Simulation summary

| crystal | symmetry | case | lab value | method | remark | result |
|---|---|---|---|---|---|---|
| SnSi2Ge3 | P3m1 | Sb substituting for Ge (next to 3 Si and 1 Sn), 8.33% Sb | - | DFT (PBEsol) | - | density of states within about 0.4 eV of the Fermi level 0.161 states/eV per atom |
| HfNbAlC | P-3m1, no. 164 | nitrogen on the carbon site (next to 6 Hf), 1-in-8 replacement | - | DFT (PBE) | - | density of states within about 0.4 eV of the Fermi level 0.341 states/eV per atom |
| NbSi2C3 | P3m1, no. 156 | yttrium on the niobium site, 11.1% Y doping | - | TPSS | - | density of states within about 0.4 eV of the Fermi level 0.304 states/eV per atom |
| ZrTi2V2N5 | Immm, no. 71 | - | - | AM05 | - | density of states within about 0.4 eV of the Fermi level 0.578 states/eV per atom |
| MAX-phase Mo2GaC | - | (0001) biaxial strain ε∥ = -0.75%, ordered-cell indexing | - | WC | - | density of states within about 0.4 eV of the Fermi level 0.578 states/eV per atom |
| Ti2AlC MAX phase | P6_3/mmc, no. 194 | germanium on the aluminum site, 25% Ge doping | - | DFT (PBEsol) | - | density of states within about 0.4 eV of the Fermi level 0.382 states/eV per atom |
| GaAlNAs | P3m1, no. 156 | - | - | r²SCAN+D3(BJ) | doubtful | density of states within about 0.4 eV of the Fermi level 0.093 states/eV per atom |
| Ba2TiNbO6 | P4/mmm, no. 123 | - | - | rSCAN | - | density of states within about 0.4 eV of the Fermi level 0.229 states/eV per atom |
| Zr3CN2 | I4/mmm, no. 139 | neutral vacant zirconium site (next to 4 C and 2 N), 30-atom simulation cell | - | DFT (PBE) | - | density of states within about 0.4 eV of the Fermi level 0.267 states/eV per atom |
| ordered TiTa0.5Nb0.5C2 | P2/m, no. 10 | neutral vacant niobium site, 32-atom simulation cell | - | DFT (PBE) | - | density of states within about 0.4 eV of the Fermi level 0.281 states/eV per atom |
| FeCo3Si4 | R3, no. 146 | - | - | revPBE | doubtful | density of states within about 0.4 eV of the Fermi level 0.542 states/eV per atom; spin polarisation near the Fermi level -27.30 % |
| AlB2-type HfB2 | - | - | shear modulus 223 GPa (ceramic), Young's modulus 500 GPa (polycrystal) | DFT (PBEsol) | - | density of states within about 0.4 eV of the Fermi level 0.088 states/eV per atom; shear modulus (Hill average) 251.3 GPa; Young's modulus (Hill average) 571.1 GPa; elastic constant C11 618.7 GPa; elastic constant C12 68.88 GPa; elastic constant C13 132.1 GPa |